First-principles data

At the r2SCAN+rVV10 level, ZnTi5N6 in C2/m shows a crystal elongation from the Wulff construction of 1.01, a flatness of the crystal's equilibrium form of 1.003, an average surface energy γ_avg of the Wulff particle of 1.65 J/m², a 5 nm particle formation energy of -1.546 eV/atom and an ECS sphericity of 0.82.

According to DFT-r2SCAN, Fe3Co4Ga in Im-3m, #229 has a modulus of rigidity of 114 GPa and an elastic modulus (E) of 288 GPa.

According to DFT-HSE06, InGaS3 in P6_1, #169 has a theoretical Eg^dir of 3.21 eV, a theoretical band gap including spin-orbit coupling of 3.17 eV, a volumetric mass density of 3.84 g cm⁻³ and an E_hull (compound itself excluded from the hull) of -17 meV/atom. In the lab, InGaS3 (P61) shows a band gap of 2.73 eV (imaging spectroscopic ellipsometry).

At the DFT-r2SCAN level, LaCu2Cd9 in I41/amd shows a volumetric mass density of 8.60 g cm⁻³, an E_hull (compound itself excluded from the hull) of 22 meV/atom, a cohesive energy of 1.95 eV/atom and an electronic DOS g(EF) of 0.27 per eV per atom.

At the r2SCAN+U level, Bi5Fe2O12 in C2/m, #12 (remark: the magnetic order is undecided) shows a magnetization M of 0.47 Bohr magnetons per atom.

At the DD-RSH-CAM with spin-orbit coupling level, LuGaO3 in P6_3cm, #185 shows a theoretical difference between the lowest direct and fundamental band gaps (E_dir − Eg) in DD-RSH-CAM of 0.06 eV.

At the DFT-HSE06 level, Sr4CdO5 in R-3m shows a theoretical band gap Eg of 3.81 eV.

At the DFT-r2SCAN level, CoAlSi in F-43m, #216 shows a mean formation energy of a set of vacancies of -0.01 eV.

According to r2SCAN+rVV10, Nb3SeS3 in P6_3/m, #176 has a crystal elongation from the Wulff construction of 1.31, a flatness of the crystal's equilibrium form of 1, a fractional area of the dominant set of symmetry-equivalent faces on the Wulff polyhedron of 53 %, an average surface energy γ_avg of the Wulff particle of 0.95 J/m², a 5 nm particle formation energy of -1.051 eV/atom and an ECS sphericity of 0.94.

According to DFT-r2SCAN, Ba8In6O17 in C2/m, #12 has a volumetric mass density of 6.22 g cm⁻³, an E_hull (compound itself excluded from the hull) of 80 meV/atom and a cohesive energy of 4.85 eV/atom.

At the DFT-r2SCAN level, hexagonal BaTcO3 shows a volumetric mass density of 6.94 g cm⁻³, an E_hull (compound itself excluded from the hull) of -73 meV/atom and a cohesive energy of 5.78 eV/atom.

According to r2SCAN+rVV10, the (10-11) surface of GdBN2 in R-3c (against: InP) has a semilocal ionisation potential IP = E_vac − EV of 5.35 eV and an electron affinity (semilocal DFT) of 2.77 eV.

At the DFT-r2SCAN level, ThRh5As2 in Immm, #71 shows a B0 of 197 GPa.

At the DFT-r2SCAN level, Co3Pt2Ga8 in Cmmm, #65 shows a largest atomic magnetic moment of 0.50 μB, a saturation magnetic polarisation Js of 0.00 T and a modulus of the electron spin polarization P(EF) of 16 %.

According to DFT-r2SCAN, the V2TcRu (210) surface in Fm-3m, #225 has a surface energy σ of 3.14 J/m².

At the DFT-r2SCAN level, the Hf2Be2In (211) surface in P4/mbm, #127 shows an E_vac − EF of 4.28 eV.

At the DFT-r2SCAN level, the Rb2NiO2 (110) surface in I4/mmm, #139 shows an Ead (intact CH4, r2SCAN) of -0.12 eV.

At the DFT-r2SCAN level, HfTi3 in P63/mmc shows a crystal elongation from the Wulff construction of 1.05, a flatness of the crystal's equilibrium form of 1, a fractional area of the dominant set of symmetry-equivalent faces on the Wulff polyhedron of 30 %, an average surface energy γ_avg of the Wulff particle of 2.12 J/m², a 5 nm particle formation energy of 0.332 eV/atom and an ECS sphericity of 0.98.

According to DFT-r2SCAN, the MnCo2Ga3 (102) surface in P4/mmm, #123 has a surface energy σ of 1.58 J/m².

According to r2SCAN+rVV10, a neutral vacancy on the Bi sublattice (V_Bi) in Bi4As2S3 in R-3m, #166 (Bi-rich) has a formation energy E_f of -0.19 eV.

At the DFT-HSE06 level, K16Na16PbO3(TeO3)15 in P3, #143 shows a theoretical band gap including spin-orbit coupling of 3.55 eV.

At the DD-RSH-CAM with spin-orbit coupling level, Ba3(BO3)As in P63/mmc shows a theoretical difference between the lowest direct and fundamental band gaps (E_dir − Eg) in DD-RSH-CAM of 0.21 eV.

At the DFT-r2SCAN level, ThHf2Co9 in R-3m, #166 shows a crystal elongation from the Wulff construction of 1.03, a flatness of the crystal's equilibrium form of 1, a fractional area of the dominant set of symmetry-equivalent faces on the Wulff polyhedron of 29 %, an average surface energy γ_avg of the Wulff particle of 2.16 J/m², a 5 nm particle formation energy of 0.066 eV/atom and an ECS sphericity of 0.97.

At the DFT-r2SCAN level, MnSiB in P21/m shows a modulus of rigidity of 160 GPa and an elastic modulus (E) of 382 GPa.